First-principles data

Q: What does HSE06+D3 give for cubic Li2Hg2S3 (I213)?
A: The theoretical energy gap is 2.19 eV.

Q: What does r2SCAN give for monoclinic RbInGa2 (C2)?
A: The total magnetic moment per atom is 0.00 μB/atom.

Q: What does PBE give for Mn5O8 (F-43m)?
A: The heat of formation is -1.63 eV per atom.

Q: What does r2SCAN+U give for MnSnO4 (P2/c)?
A: The max. atomic moment is 2.60 μ_B, the saturation magnetisation μ_0M_s is 0.00 T and the FM stabilisation energy against the most favourable competing order is -2 meV per magnetic atom.

Task: estimate the PBEsol result for cubic La2CrReN6 (Fm-3m).
Answer: total magnetic moment per atom 0.00 μB/atom

Task: estimate the r2SCAN+rVV10 result for orthorhombic Cs2TiTe3 (Cmcm).
Answer: cell volume per atom 41.6 Å3/atom

Q: What does r2SCAN give for hexagonal Mg3Ir (P63/mmc)?
A: The heat of formation is -0.33 eV per atom.

Q: What does HSE06 give for tetragonal Na2HgO2 (I4/mmm)?
A: The theoretical energy gap is 2.96 eV.

Q: What does r2SCAN give for tetragonal Ti5BeTe2 (I4/mcm)?
A: The total magnetic moment per atom is 0.00 μB/atom.

Task: estimate the r2SCAN result for monoclinic indium thiobromide (InSBr) (P21/c).
Answer: heat of formation -0.88 eV per atom

Q: What does r2SCAN give for Ca2P2S6 (P21/c)?
A: The theoretical energy gap is 3.52 eV.

Task: estimate the r2SCAN result for orthorhombic LaFeSb3 (Pbcm).
Answer: total magnetic moment per atom 0.00 μB/atom

Q: What does r2SCAN+rVV10 give for monoclinic Sb2Se2S (P21/m)?
A: The ρ is 5.02 g/cc and the atomization energy per atom is 3.07 eV per atom.

Task: estimate the r2SCAN result for colquiriite-type LiCaCoF6 (spin-restricted).
Answer: heat of formation -3.02 eV per atom

Q: What does r2SCAN give for orthorhombic KAlICl3 (Pnma)?
A: The total magnetic moment per atom is 0.00 μB/atom.

In experiments on LuTaO4 (P2/c), the volume is 11.92 Å³/atom (diffraction).
Task: estimate the r2SCAN result for tetragonal lutetium orthotantalate (LuTaO4) (I41/amd).
Answer: cell volume per atom 14.1 Å3/atom

Q: What does r2SCAN give for tetragonal KAlSiS4 (P4/nbm)?
A: The cell volume per atom is 26.0 Å3/atom.

Task: estimate the HSEsol result for monoclinic SrCaP2Se6 (P21).
Answer: total magnetic moment per atom 0.00 μB/atom

Q: What does PBE give for LaRhSn (P-62m)?
A: The cell volume per atom is 23.3 Å3/atom.

Task: estimate the r2SCAN+rVV10 result for orthorhombic Ba2OI2 (Ibam).
Answer: cell volume per atom 35.4 Å3/atom

In experiments on BaI2 (orthorhombic, Pnma), the density is 5.15 g/cm³ (298 K).
Task: estimate the vdW-DF-cx result for tetragonal barium diiodide (BaI2) (P4/nmm).
Answer: ρ 5.16 g/cc and ΔE vs. competing phases 62 meV atom⁻¹

Task: estimate the r2SCAN result for cubic YUAs2 (Fd-3m).
Answer: heat of formation -1.51 eV per atom

Q: What does r2SCAN+U give for monoclinic CuCoO(AsO4) (C2/c)?
A: The cell volume per atom is 11.6 Å3/atom.

Measurements on Li3P (P63/mmc) find a volume of 14.63 Å³/atom (167 K, diffraction).
Task: estimate the r2SCAN result for hexagonal Li3P (P63/mmc).
Answer: cell volume per atom 14.6 Å3/atom

Task: estimate the HSE06 result for TlAuF4 (I4/mcm).
Answer: theoretical energy gap 2.39 eV

Q: What does r2SCANh give for monoclinic K2InH2(BH4) (P21/m)?
A: The cell volume per atom is 16.8 Å3/atom.

Task: estimate the r2SCAN+U result for trigonal manganic fluoride (MnF3) (P312).
Answer: theoretical energy gap 0.91 eV

Q: What does PBE give for rhombohedral NiHf(BO3)2 (R-3)?
A: The heat of formation is -2.34 eV per atom.

Q: What does r2SCAN give for Mn3O2F2 (C2/m)?
A: The cell volume per atom is 12.8 Å3/atom.

Task: estimate the PBEsol+DMFT at 600 K, paramagnetic result for rhombohedral La2AlCrO6 (R-3) (double counting: following, kelvin: 600).
Answer: theoretical energy gap of the paramagnetic state from dynamical mean-field theory 3.1 eV, largest long-lived local moment along one axis in paramagnetic DMFT 2.9 μ_B and largest unscreened (instantaneous) local moment along one axis within DMFT 3.03 μ_B

Task: estimate the r2SCAN result for RbTi3PbBi4 (P6/mmm) (no spin).
Answer: incompressibility 26 GPa

Task: estimate the r2SCAN+rVV10 result for Cs2RbYBr6 (P21/c).
Answer: cell volume per atom 40.4 Å3/atom